Task: estimate the PBE result for a (112̄0) slab of lanthanum lutetium oxide (LaLuO₃) in P3m1, No. 156 (t_film = 3.8 Å).
Answer: valence band maximum below the vacuum level 4.57 eV

As measured, the (110) surface of GaP (F-43m) has an ionisation energy of 6.01 eV ((110) face).
Task: estimate the PBE result for a (110) slab of gallium(III) phosphide (GaP) (t_film = 11.7 Å).
Answer: valence band maximum below the vacuum level 5.32 eV

Task: estimate the HSE06@PBE result for a (010) slab of BaS₂Sn in P2₁/c, No. 14 (t_film = 6.0 Å).
Answer: valence band maximum below the vacuum level 4.38 eV

Q: What does PBEsol give for the (010) surface of Ga5P4As in Cm (5.8 Å film)?
A: The valence band maximum below the vacuum level is 5.31 eV.

Task: estimate the LDA result for a (010) slab of Be₃O₄Zn in Amm2, No. 38 (t_film = 6.8 Å).
Answer: valence band maximum below the vacuum level 4.76 eV

Experiment gives the (110) surface of ZnS (F-43m) an ionisation energy of 7.5 eV ((110) face, photoemission).
Task: estimate the LDA result for a (110) slab of sphalerite (zinc(II) sulfide) (t_film = 7.7 Å).
Answer: valence band maximum below the vacuum level 6.31 eV

Task: estimate the PBEsol result for the (100) surface of Cs2S3 in Cmc21 (15.1 Å film).
Answer: valence band maximum below the vacuum level 4.28 eV

Task: estimate the PBE+D3 result for a (101̄0) slab of AgBr₂K in P3̄m1, No. 164 (t_film = 7.3 Å).
Answer: valence band maximum below the vacuum level 5.42 eV

Q: What does r²SCAN give for a (112̄0) slab of CGeSi₂ in P3m1, No. 156 (t_film = 6.9 Å)?
A: The valence band maximum below the vacuum level is 4.81 eV.

Task: estimate the HSE06 result for a (010) slab of AlAs₂In₂P in Cm, No. 8 (t_film = 6.2 Å).
Answer: valence band maximum below the vacuum level 5.60 eV

Q: What does HSE06 give for the (11-20) surface of HgCd2S2Se in P3m1 (8.5 Å film)?
A: The valence band maximum below the vacuum level is 6.33 eV.

Task: estimate the PBEsol result for a (111) slab of cubic magnesium stannide (t_film = 3.9 Å).
Answer: valence band maximum below the vacuum level 3.71 eV